Calculations on NiSO [R3m] with PBE+D3(BJ) yield a theoretical band gap of 0.00 eV. Calculations on SnPbBr₆ [R3] with PBEsol+D3(BJ) yield a theoretical band gap of 1.52 eV. Calculations on Al₃YLa₂O₉ [Cmmm] (biaxially strained by +3.6% in the (001) plane) with PBE yield a theoretical band gap of 2.66 eV. Calculations on Si₃Ge₂Sn [Imm2] (biaxially strained by +2.4% in the (001) plane) with PBE (remark: doubtful: the gap is so narrow that the bands may be crossed or inverted) yield a theoretical band gap of 0.08 eV. Calculations on AlIn₅P₄As₂ [Cm] (in the unit cell of Ga₅AlP₄As₂) with r2SCAN yield a theoretical band gap of 1.54 eV. With rev-vdW-DF2, we obtain for Pt3TeSe5 [P3m1] (+2.4% biaxial strain in the (0001) plane) a theoretical band gap of 0.00 eV. With PBEsol, we obtain for Nb₂LiNaO₆ [R3] a theoretical band gap of 3.18 eV. With HSE06@PBE, we obtain for LiAgSb₂F₁₂ [R3̄m] (external pressure of 5 GPa) a theoretical band gap of 3.65 eV. With HSE06@PBE, we obtain for MoWSe₄ [P6̄m2] a theoretical band gap of 1.31 eV. As measured, Mo0.5W0.5Se2 (monolayer, P63/mmc) has an optical gap of 1.57 eV (monolayer, 300 K, photoluminescence). Calculations on tungstic oxide [P4̄2₁m] (external pressure of 8 GPa) with HSE06@PBE yield a theoretical band gap of 2.71 eV. Experimentally, WO3 (P21/c) at ambient pressure has a band gap of 2.7 eV (indirect). With LDA, we obtain for AlBN₂ [P3m1] a theoretical band gap of 0.52 eV. Calculations on W₂S₃Se [P3m1] with HSE06@PBE yield a theoretical band gap of 1.27 eV. With HSE06, we obtain for a freestanding sheet of PtZrS₂Se₂ (in the unit cell of ZrSnS₂Se₂) a theoretical band gap of 1.47 eV. Calculations on magnesium germanium arsenide [Pna2₁] with PW91 yield a theoretical band gap of 0.74 eV. With GW (G0W0 from PBE), we obtain for lanthanum aluminum oxide [P3m1] a theoretical band gap of 3.34 eV. In experiments on LaAlO3 (rhombohedral perovskite, R-3c), the band gap is 5.5 eV (single crystal, 300 K, VUV optical absorption). With HSE06@PBE, we obtain for Mo₃WTe₈ [Pmm2] (+1% [100] uniaxial strain) a theoretical band gap of 1.10 eV.